According to evGW0, the rhenium aluminum germanide ReAlGe [P4/nmm] has a calculated band gap of 0.5 eV. At the r²SCAN+rVV10 level, Sr2OTe [P4/nmm] shows a calculated band gap of 2.3 eV. According to HSE, the potassium thallium sulfide KTlS [P2_1/m] has a calculated band gap of 2.2 eV. At the GW (G₀W₀@HSE06) level, BaW2O6(SeO3) [P2_1] shows a calculated band gap of 6.2 eV. According to GW (G₀W₀@HSE06), Ta9O21(PO4) [I-4] has a calculated band gap of 5.2 eV. According to G0W0 with spin-orbit coupling, the lead titanium oxide Pb3Ti2O7 [I4/mmm] has a calculated band gap of 2.8 eV. At the r²SCAN+rVV10 level, the rubidium calcium fluoride RbCaF3 [Pm-3m] shows a calculated band gap of 7.4 eV. Experiment gives it a band gap of 10.8 eV (perovskite, impurity luminescence excitation spectrum). According to HSE, the calcium vanadium oxide Ca3V2O8 [C2/m] has a calculated band gap of 5.1 eV. As measured, Ca3V2O8 (R3c) has an optical gap of 3.55 eV (powder, UV-vis diffuse reflectance onset). At the r²SCAN0 level, HfSiO4 [I41/amd] shows a calculated band gap of 8.5 eV. Experiment gives HfSiO4 (amorphous) a band gap of 6.0 eV. At the r²SCAN+rVV10 level, the tin selenide Sn3Se4 [Cmmm] shows a calculated band gap of 0.0 eV. At the HSE level, Cu2SiS3 [Cmc2_1] shows a calculated band gap of 2.4 eV. Experiment gives Cu2SiS3 (phase not stated) a band gap of 2.56 eV. According to GGA-PBEsol, the yttrium molybdenum carbide YMoC2 [Pnma] has a calculated band gap of 0.0 eV. At the HSE level, Ca2AsI [R-3m] shows a calculated band gap of 2.2 eV. At the HSE level, the sodium vanadium oxide NaV3O7 [P1] shows a calculated band gap of 2.5 eV. According to DD-RSH-CAM with spin-orbit coupling, the indium phosphide InP has a calculated band gap of 1.4 eV. As measured, it has a band gap of 1.34 eV (zincblende, 300 K, direct). According to r²SCAN, CuMnTeO6 [P4_2nm] has a calculated band gap of 0.0 eV. At the GW (G₀W₀@r²SCAN) level, Sc2O2S [P6_3/mmc] (start: r²SCAN) shows a calculated band gap of 3.9 eV. According to HSE, ordered Sn0.5Ge0.5Se [Pmc2_1] has a calculated band gap of 1.1 eV. At the HSE level, Ga2Si2O7 [P-1] shows a calculated band gap of 5.8 eV. According to GW (G₀W₀@r²SCAN), the strontium scandium oxide Sr2Sc2O5 [Ima2] has a calculated band gap of 5.3 eV. According to r²SCAN, Ti3Nb3Sn2 [R32] has a calculated band gap of 0.0 eV. According to r²SCAN, intermetallic Dy4NiTl [F-43m] (remark: 4f levels left out) has a calculated band gap of 0.0 eV. According to GW (G₀W₀@HSE06), the aluminum tantalum oxide AlTa3O9 [C2/c] has a calculated band gap of 6.1 eV. At the r²SCAN+rVV10 level, Cu2ZnSiTeS3 [Cm] shows a calculated band gap of 1.2 eV.